| Formula | Symmetry | Method | Vickers hardness (empirical estimate) [GPa] | Longitudinal speed of sound in a polycrystal [km/s] | Transverse speed of sound in a polycrystal [km/s] | Elastic Debye temperature [K] | expt. |
|---|---|---|---|---|---|---|---|
| ordered AlAs0.75P0.25 | P-43m, no. 215 | PBEsol | 6.179 | 6.203 | 3.475 | 409.2 | - |
| Sn3Ge5 | P-43m | PBEsol | 5.069 | 4.260 | 2.468 | 271.5 | - |
| Al4P3N | P-43m, no. 215 | PBEsol | 8.293 | 8.307 | 4.622 | 592.0 | - |
| zinc-blende GaN | F-43m, no. 216 | PET-OMAD-S (machine-learned potential) | 15.10 | 7.156 | 4.047 | 595.6 | Knoop hardness 1830 kgf/mm² (zincblende); GaN (P63mc): longitudinal speed of sound 7.799 km/s (single crystal, average of measured single-crystal elastic constants), transverse speed of sound 4.44 km/s (from the single-crystal elastic constants), Debye temperature 600 K (298 K) |
| zinc-blende GaSb | F-43m | PBEsol | 4.682 | 4.077 | 2.357 | 255.1 | microindentation hardness 4.48 GPa, longitudinal speed of sound 4.26 km/s (298 K), transverse speed of sound 2.52 km/s, Debye temperature 269 K |
| B3P2N | Imm2, no. 44 | PBE | 27.69 | 11.97 | 7.702 | 1180 | - |
| BSb | F-43m | PET-OMAD-S (machine-learned potential) | 10.72 | 5.600 | 3.390 | 427.1 | - |
| B4PN3 | P-43m, no. 215 | PBEsol | 40.26 | 13.93 | 8.966 | 1513 | - |